Computed values

ZrRuAl2 (space group F-43m) by vdW-DF-cx => calculated band gap Eg 0.31 eV
D019 MoRh3 (space group P63/mmc) by r²SCAN => cell volume per atom 14.0 A^3/atom; vs measured: volume = 14.02 Å³/atom (diffraction)
rhombohedral BaPd2Si (space group R-3m) by r²SCAN => ΔEf -0.72 eV per atom
tetragonal In3Al2N5 (space group I-4m2) by TASK => calculated lowest direct bandgap 1.366 eV; vs measured: Al0.40In0.60N (alloy, P63mc): optical gap = 2.3 eV (film, 298 K, apparent gap, high residual carrier concentration, optical transmittance)
Sc2AlN3 (space group Cmcm) by PBEsol => cell volume per atom 10.3 A^3/atom
trigonal YAlWO6 (space group P312) by r²SCAN => cell volume per atom 11.8 A^3/atom
trigonal RbCu3O2 (space group P-3m1) by PBEsol => bulk modulus B 20 GPa
hexagonal cadmium(II) telluride by r2SCAN+rVV10 => cell volume per atom 34.6 A^3/atom; vs measured: CdTe (F-43m): volume = 34.01 Å³/atom (diffraction)
tetragonal NbRh3In2 (space group P4/mmm) by HSE03 => calculated band gap Eg 0.00 eV
tetragonal Ca2VO4 (space group I4/mmm) by PBEsol => magnetic moment 0.11 μB per atom
Ti2N2O (space group I4/mmm) by PBEsol+U (remark: doubtful) => hole effective mass (harmonic mean over directions) 0.564 mₑ
TiCu3Zn4 (space group P4/mmm) by MS-PBEl => cell volume per atom 13.3 A^3/atom
tetragonal Mg2SnGeN4 (space group I-4) by HSE06 => ΔEf -0.46 eV per atom
triclinic Ru3As2P10 (space group P1) by r²SCAN => cell volume per atom 16.2 A^3/atom
monoclinic InGaAlSb3 (space group Cm) by r2SCAN+SOC (remark: doubtful: it includes the strain energy of another functional's geometry) => ΔEf -0.24 eV per atom
Ca3GaO (space group Pm-3m) by r²SCAN (remark: doubtful) => softest optical mode frequency at q = 0 (negative if unstable) 106.1 cm⁻¹
orthorhombic HfRhNiCu (space group Pmmm), ε_biax = +1.6% in the (001) plane by HSE06 => cell volume per atom 14.1 A^3/atom
tetragonal YTi2Mn3 (space group P4/mmm) by LDA (remark: doubtful) => DOS within ~0.2 eV of EF 1.327 states/eV per atom, spin polarization ratio near the Fermi energy -38.54 %, maximum site-projected spin moment 2.330 μB
orthorhombic CaAuAg (space group Imm2) by LAK => DOS within ~0.2 eV of EF 0.316 states/eV per atom
B2 IrAl (space group Pm-3m), uniaxial strain ε = -0.75% along [001] by r²SCAN => softest optical mode frequency at q = 0 (negative if unstable) 295.7 cm⁻¹
Ga4Sn2TeS (space group I-4) by r2SCAN+SOC => cell volume per atom 27.4 A^3/atom
orthorhombic Sn2Ge3SeTe4 (space group Imm2) by PET-OMat-S (machine-learned potential) => softest optical mode frequency at q = 0 (negative if unstable) -64.00 cm⁻¹
triclinic Ca2AsP7 (space group P1) by PBEsol (remark: doubtful: the gap is so narrow that the bands may be inverted) => effective mass of electrons 0.66 mₑ
trigonal BiTeF (space group P3m1), uniaxial strain ε = -0.8% along [11-20] by r2SCAN+D3(BJ) (remark: without LO-TO splitting) => highest-frequency Γ mode without LO–TO splitting 178 cm⁻¹